Calculated properties

With DFT-PBE, we obtain for PbSnSSe(11-20) (R3m) (10.7 Å film) a calculated smallest direct gap of 0.835 eV.
Calculations on a neutral Al vacancy (site 1 of 3) in Na3LiAl4O8 (C2) (32-atom cell, from the pure elements) with PBE+D4 (remark: doubtful: it includes the strain energy of another functional's geometry) yield a defect formation energy of 12.29 eV.
Calculations on ordered Hf0.5Zr0.5O2 (I4_1/a) with PBE0 yield a calculated band gap of 6.75 eV.
Calculations on CdBiS2Cl(001) (Pnma) (18.8 Å film) with DFT-PBEsol yield an ionization potential of 5.05 eV.
Calculations on PbGeO2 (Pc) with r2SCAN+rVV10 yield a calculated smallest direct gap of 2.619 eV.
Calculations on the (001) surface of rutile TiO2 (P42/mnm) (5.9 Å film) with DFT-r2SCAN yield a calculated band gap of 3.10 eV. In experiments on bulk TiO2 (rutile, P42/mnm), the band gap is 3.0 eV.
With DFT-PBEsol, we obtain for ordered In0.5Ga0.5Te(11-20) (R-3m) (8.5 Å film) a surface energy of 0.30 J/m².
With DFT-PBEsol, we obtain for Hf5NbN6(100) (C2/m) (14.2 Å film) a surface energy of 3.03 J/m².
With vdW-DF-C09, we obtain for Pd3IrPt2Ge3 (Pm) a density of states within about 0.4 eV of the Fermi level of 0.376 states/eV per atom and an energy of mixing from PdPtGe and PdIrGe in the Pm structure of 15.26 meV/atom.
Calculations on a two-dimensional structure of BiVP2Br2 (Pm) (1 layer) with DFT-r2SCAN yield a largest spin moment on one atom of 0.744 μB.
With DFT-PBEsol, we obtain for neutral V_{N} (site 3 of 4) in Hf3Nb5N8 (Pmm2) (32-atom cell, from the pure elements) (remark: doubtful) a defect formation energy of 3.26 eV.
Calculations on neutral V_{Zr} in rocksalt ZrN (Fm-3m) (32-atom cell) with DFT-r2SCAN yield a mean outward shift of the defect site's first shell of neighbours of 0.071 Å and a largest shift of a host atom of 0.071 Å.
Calculations on Al_{Pb} (4-fold site) in PbHfO3 (Pbam) (1 in 8) with DFT-PBEsol yield a substitution energy of -0.76 eV.
With DFT-PBEsol, we obtain for FeAsCl(010) (Pmn2_1) (5.7 Å film) (remark: doubtful) a work function of 4.78 eV.
With GLLB-SC, we obtain for a two-dimensional structure of MoSeTe (P-3m1) (2 layers) a mean electron mass of 0.62 electron masses.
With DFT-PBEsol, we obtain for a vanadium-for-Ti substitution (site 2 of 3) in Ti4Nb3Al9 (P4/mmm) (1 in 8) a density of states within about 0.4 eV of the Fermi level of 0.633 states/eV per atom.
Calculations on a two-dimensional structure of ordered Sb2Se0.5Te2.5 (P2/m) (2 layers) with r2SCAN+D3(BJ) (remark: doubtful) yield a hole mass (harmonic mean over directions) of 0.411 m_e.
With GFN1-xTB (tight binding), we obtain for ordered Al0.6Ga0.4P0.8Sb0.2 (Cm) a highest zone-centre vibration of the computed cell of 426.3 cm⁻¹ and an energy of mixing from Ga5P4Sb and Al5P4Sb in the Imm2 structure of -43.41 meV/atom.
With HSE06@PBE, we obtain for Sn4S5Se3 (R3m) a calculated widest gap near the Fermi level of 1.201 eV and a calculated gap between filled and empty levels of 1.201 eV. As measured, SnS1.25Se0.75 (alloy, P-3m1) has an optical gap of 1.71 eV (300 K, piezoreflectance).
With DFT-PBEsol, we obtain for potassium replacing rubidium in CsF6NiRb (F-43m, #216) (1 in every 4 substituted) a substitution energy of 0.13 eV.
Calculations on Sr2MnO4(001) (I4/mmm) (6.3 Å film) with AM05 (remark: not the ground state; doubtful) yield a work function of 2.73 eV.
Calculations on quartz-type GeO2(0001) (9.5 Å film) with PBE+D3 yield an ionization potential of 8.18 eV.
With r2SCAN+D3(BJ), we obtain for a (10-11)-oriented surface of sapphire (Al2O3) (6.0 Å film) an electron affinity of 2.50 eV. When Al2O3 (phase not stated) is measured, the electron affinity is 1.92 eV.
Calculations on neutral Ti_{Mg} (4-fold site) in ordered Mg2Hf0.5Ti0.5O4 (C2/m) (28-atom cell, from the pure elements) with r2SCAN+D3(BJ)-ATM (remark: doubtful: it includes the strain energy of another functional's geometry) yield a defect formation energy of 0.78 eV.